DFT results

Within PBE0, N substituting for O (site 3 of 3) in Ta2O5 (Pmmn, #59) (10% N) (remark: doubtful: the moment doesn't fit the electron count, so bands are partly filled on this k-mesh) is found to have a computed largest eigenvalue gap in the neighborhood of the Fermi level of 0.896 eV, a computed highest occupied to lowest unoccupied eigenvalue gap of 0.000 eV, a total spin magnetic moment of the cell of 0.500 μ_B and a largest single-site spin moment (m_max) of 0.344 μ_B. In the lab, undoped Ta2O5 (phase not stated) shows a band gap of 4.0 eV. CdZnSeTe(11-20) (P3m1, #156) (8.7 Å film) was studied in HSE03, where its electron affinity equals 3.8 eV. Within MS2, CsI3(001) (Pnma, #62) (15.7 Å film) is found to have an ionization potential of 6.3 eV. Within HSE06, a freestanding sheet of AlB2N3 is found to have an electron affinity of 1.3 eV. A neutral N vacancy (next to 2 Sn and 4 Ti) in Ti5SnN6 (C2/m, #12) (24-atom cell, from the pure elements) was studied in PBE, where its energy of formation equals 1.0 eV. InBAs2(11-20) (P3m1, #156) (7.5 Å film) was studied in PBEsol, where its ionization potential equals 4.7 eV. A neutral Hg vacancy (site 2 of 3) in Hg4TiGeSe8 (C2, #5) (28-atom cell, from the pure elements) was studied in LDA (remark: doubtful: it includes the strain energy of another functional's geometry), where its energy of formation equals 2.0 eV. Within PBE, neutral C at an interstitial site in BaEuSi4 (P-3m1, #164) (24-atom cell) is found to have a maximum host-atom displacement of 0.697 Å. Within LAK, Fe substituting for Co in MoCoNiSi3 (R3m) (25% Fe) (remark: doubtful: the average over energy may be far from the value at the Fermi level itself, and can even change the other way) is found to have a density of states N(E) averaged over approximately EF ± 0.4 eV of 0.470 states/eV per atom. Within AM05, the (11-20) surface of AgCrTe2 (P-3m1) (8.3 Å film) (remark: doubtful: it includes the strain energy of another functional's geometry) is found to have a surface energy γ of 0.5 J m⁻². Within vdW-DF-C09, Ge2SiN4(010) (P2_1/m, #11) (4.5 Å film) (remark: doubtful: it includes the strain energy of another functional's geometry) is found to have a surface energy γ of 2.6 J m⁻². SrBiS2F (P4/nmm, #129) was studied in GLLB-SC (remark: doubtful: the k-points may have missed a band edge, or a crossing of bands), where its computed bandgap energy equals 1.7 eV. Experiment gives it an optical gap of 1.07 eV (at an unstated temperature, by optical absorption, on a powder). Re(0001) (P6_3/mmc, #194) (6.7 Å film) was studied in PBE, where its surface energy γ equals 2.9 J m⁻². Within PBE, fcc Pd(111) (9.1 Å film) is found to have an average nearest-neighbor distance ⟨dNN⟩ of 2.785 Å, a slab thickness between the outermost nuclei of 6.838 Å and a shortest interatomic distance of 2.780 Å. Within PBEsol, Sb substituting for Si (site 2 of 3) in SnSi3C4 (P3m1, #156) (1 in 12) (remark: doubtful) is found to have a substitution energy of 3.9 eV. A freestanding sheet of rhombohedral InSe (1 layer) was studied in PBE+D3, where its electron affinity equals 4.4 eV. As measured, InSe (layered, R3m) has an electron affinity of 4.45 eV (few layers). NaAuF4 (I4/mcm, #140) was studied in PBE, where its cell parameter a equals 5.783 Å and its c equals 10.65 Å. Experimentally, it has a = 5.64, c = 10.49 Å (powder diffraction). Within PBEsol, Y6ScGaN8 (C2/m, #12) is found to have a computed largest eigenvalue gap in the neighborhood of the Fermi level of 0.254 eV and a computed highest occupied to lowest unoccupied eigenvalue gap of 0.254 eV. AlZr(11-20) (P-6m2, #187) (6.1 Å film) was studied in PBE, where its E_vac − EF equals 3.1 eV. Within PBEsol, Sb substituting for vanadium in VO2(R) (1 in 8) is found to have a density of states N(E) averaged over approximately EF ± 0.4 eV of 0.473 states/eV per atom, a DOS spin polarization near EF of 74.56 %, a total spin magnetic moment of the cell of 7.966 μ_B and a largest single-site spin moment (m_max) of 0.955 μ_B. Within PBEsol, N substituting for O in rutile HfO2 (P42/mnm) (25% N) is found to have a computed largest eigenvalue gap in the neighborhood of the Fermi level of 2.051 eV and a computed highest occupied to lowest unoccupied eigenvalue gap of 0.000 eV. In the lab, undoped HfO2 (phase not stated) shows a band gap of 6.0 eV. Within LDA, Sc2AlN3(010) (Immm, #71) (8.9 Å film) is found to have an ionization potential of 4.2 eV. Sc substituting for Y in La3YAs4 (I4/mmm, #139) (1 in 4) was studied in LDA, where its cell parameter a equals 5.979 Å, its c equals 11.91 Å, its average nearest-neighbor distance at the 6-coordinate dopant site equals 2.898 Å and its change in average atomic volume equals -0.744 %. A slab model of the (110) surface of AlAs (about 12 Å thick, with Sb for the outermost As) was studied in rSCAN, where its electron affinity equals 4.3 eV.